Calculated properties

[r2SCAN+D3(BJ)] In2Ga2SSe3 in #156, (0001) biaxial strain, ε = -2%: lattice parameter a = 3.763 angstrom, lattice constant c = 16.61 angstrom, density = 5.199 g cm⁻³, average distance from each atom to its closest neighbor = 2.502 angstrom, shortest Ga–X distance (X in the first shell) = 2.385 angstrom, longest Ga–neighbour distance in the first coordination sphere = 2.458 angstrom
[DFT-PBE] CdZn3S2Se2 in #156, -1.2% strain applied along the [1-100] axis: lattice parameter a = 3.981 angstrom, lattice constant c = 13.33 angstrom, density = 4.775 g cm⁻³, average distance from each atom to its closest neighbor = 2.434 angstrom, shortest Se–X distance (X in the first shell) = 2.458 angstrom, longest Se–neighbour distance in the first coordination sphere = 2.598 angstrom
[PBE+D3(BJ)] TaSn2Se6 in P-3m1, +2% biaxial strain in the (0001) plane: lattice parameter a = 3.783 angstrom, lattice constant c = 17.94 angstrom, density = 6.664 g cm⁻³, average distance from each atom to its closest neighbor = 2.697 angstrom, shortest Se–X distance (X in the first shell) = 2.661 angstrom, longest Se–neighbour distance in the first coordination sphere = 2.716 angstrom
[DFT-PBEsol] B3As2Sb in #156, -2.4% strain applied along the [0001] axis: lattice parameter a = 3.503 angstrom, lattice constant c = 8.358 angstrom, density = 5.684 g cm⁻³, average distance from each atom to its closest neighbor = 2.069 angstrom, shortest As–X distance (X in the first shell) = 2.021 angstrom, longest As–neighbour distance in the first coordination sphere = 2.119 angstrom
[DFT-PBE] DyNiIn3 in Pm-3m: lattice parameter a = 6.840 angstrom
[DFT-PBE] WMo in #166: lattice parameter a = 3.000 angstrom, lattice constant c = 12.64 angstrom, density = 14.15 g cm⁻³, average distance from each atom to its closest neighbor = 2.727 angstrom
[DFT-PBE] Ba3Ni4Pb4 in #217: lattice parameter a = 8.275 angstrom
[PBE+U] MnI2O6 in #4: lattice parameter a = 5.680 angstrom, b = 5.433 angstrom, lattice constant c = 9.677 angstrom, β angle of the conventional unit cell = 90.50 degrees [expt.: a = 11.247, b = 5.045, c = 11.246 Å (single crystal, single-crystal X-ray diffraction, on the paper's own axes)]
[DFT-PBEsol] CaSn2Sb2 in #139, under 4 GPa: lattice parameter a = 4.206 angstrom, lattice constant c = 15.48 angstrom, density = 6.319 g cm⁻³, average distance from each atom to its closest neighbor = 2.981 angstrom, average nearest-neighbor distance at the 8-coordinate Sn site = 3.103 angstrom
[PBE+D3(BJ)] In2AlTe2S2 in #156, under 4.5 GPa: lattice parameter a = 4.087 angstrom, density = 5.415 g cm⁻³, average distance from each atom to its closest neighbor = 2.568 angstrom, shortest Te–X distance (X in the first shell) = 2.687 angstrom, longest Te–neighbour distance in the first coordination sphere = 2.941 angstrom, ΔV/V = -7.459 %
[DFT-PBEsol] Ga3PAs2 in #44: lattice parameter a = 3.952 angstrom, b = 11.85 angstrom, lattice constant c = 5.579 angstrom, density = 4.959 g cm⁻³, average distance from each atom to its closest neighbor = 2.388 angstrom, shortest As–X distance (X in the first shell) = 2.439 angstrom
[DFT-PBEsol] Y3AlN4 in Cmmm, Cmmm order: lattice parameter a = 6.597 angstrom, b = 9.530 angstrom, lattice constant c = 3.313 angstrom, density = 5.577 g cm⁻³, average distance from each atom to its closest neighbor = 2.302 angstrom